Simulation summary

Compound & Space group & Theory & Calculated smallest valence-to-conduction band gap at the same k-point [eV] & measured \\
\hline
wurtzite gallium nitride & P6$_{3}$mc & PBE0@PBE & 3.863 & band gap = 3.39 eV (bulk) \\
trigonal MgZnO$_{2}$ & P3m1 & DFT-PBE & 1.794 & MgZnO2 (alloy, P63mc): band gap = 4.5 eV (film) \\